formula  symmetry  case  experimental value  method  remark  result
BiNaRb₂F₆ (1 0 0)  Fm3̄m  -  -  r2SCAN  -  surface energy σ 0.3 J m⁻²
CS₂O₃F₂ (011̄3)  P3₁21  -  -  r2SCAN+D4  -  surface energy σ 0.1 J m⁻²
Pt₆Si₅ (1 0 1̄)  P2₁/m  -  -  r2SCAN  -  surface energy σ 1.7 J m⁻²
In₂TaTi₃C₂  P3m1  -  -  r2SCAN  -  calculated E_gap 0.0 eV
ordered Cd₀.₈₇₅Zn₀.₁₂₅Te (1 0 0)  F4̄3m  -  -  r2SCAN+rVV10  -  surface energy σ 0.5 J m⁻²
V₂HfO₆  Pbcn  double counting: following, bands: pbesol, kelvin: 600  -  PBEsol+DMFT at 600 K, paramagnetic  -  paramagnetic DFT+DMFT gap 0.0 eV; max. long-lived local moment mz (DMFT, PM phase) 0.97 Bohr magnetons; maximum DMFT instantaneous local moment √⟨m_z²⟩ 1.55 Bohr magnetons
Fe₂Sr₂Si₂C  C2/m  -  -  r2SCAN+DMFT at 600 K with a fixed double counting, paramagnetic  -  band gap of the paramagnetic state from DMFT 0.0 eV; DMFT mass renormalization 1.20; DMFT electronic specific heat coefficient per formula unit 7.6 mJ/(mol K²); maximum DMFT instantaneous local moment √⟨m_z²⟩ 1.67 Bohr magnetons; max. long-lived local moment mz (DMFT, PM phase) 0.15 Bohr magnetons
YAsTe  Pnma  -  -  HSE06  -  calculated E_gap 0.6 eV
Ni₃Co₃Fe  R3m  -  -  r2SCAN  -  atomic volume 11 Å^3/atom
GaZnGdGe₂  P3m1  -  -  PBEsol  -  bulk modulus B0 73 GPa
Ni6Ge2B  P-62m  -  -  r2SCAN  -  density 8.82 g cm⁻³; energy above the convex hull of competing phases -5 meV/atom; cohesive energy Ec 4.93 eV atom⁻¹; Fermi-level density of states 0.48 per eV per atom
BaKPS₄  Pnma  -  -  r2SCAN  -  density 2.80 g cm⁻³; energy above the convex hull of competing phases -13 meV/atom; cohesive energy Ec 3.98 eV atom⁻¹
Ga₄Mn  Im3̄m  -  -  r2SCAN  -  shear modulus G 68 GPa; Young's modulus 162 GPa
Cu2ZnSiTe4  I-4  -  Cu2ZnSiTe4 (tetragonal): density = 5.795 g/cm³ (from X-ray cell)  r2SCAN  -  density 5.71 g cm⁻³; energy above the convex hull of competing phases 9 meV/atom; cohesive energy Ec 3.11 eV atom⁻¹
Co₂TaB  Pnma  -  -  r2SCAN  the magnetic order is undecided  magnetic moment 0.0 μB per atom
kagome Sn₂Fe₃  -  -  -  r2SCAN  -  bulk modulus B0 81 GPa
beta-Co₂SiO₄  -  -  Co2SiO4 (Pnma): formation enthalpy = -353 kcal/mol (single crystal, 298 K)  HSE06  -  ΔEf -2.1 eV atom⁻¹
Hg3ZnTe4  I-42m  -  -  r2SCAN  -  bulk modulus B0 42 GPa
ordered CdTe₀.₅Se₀.₅  P4̄m2  -  -  HSEsol  -  magnetic moment 0.0 μB per atom
Zn4SeS3  I-42m  -  -  HSE06  -  calculated E_gap 3.1 eV
ordered Cs₀.₅Li₀.₅Cl  P4/nmm  -  -  r2SCAN+rVV10  -  density 3.16 g cm⁻³; energy above the convex hull of competing phases 3 meV/atom; cohesive energy Ec 3.49 eV atom⁻¹
Ag3PS4  Pmn21  -  volume = 21.32 Å³/atom (diffraction)  HSE06  -  atomic volume 22 Å^3/atom
SnSr₃S₄  Cmmm  -  -  r2SCAN+rVV10  -  atomic volume 27 Å^3/atom
Sn₄Ga₂Mn₆Tm  P6/mmm  -  -  r2SCAN  -  bulk modulus B0 68 GPa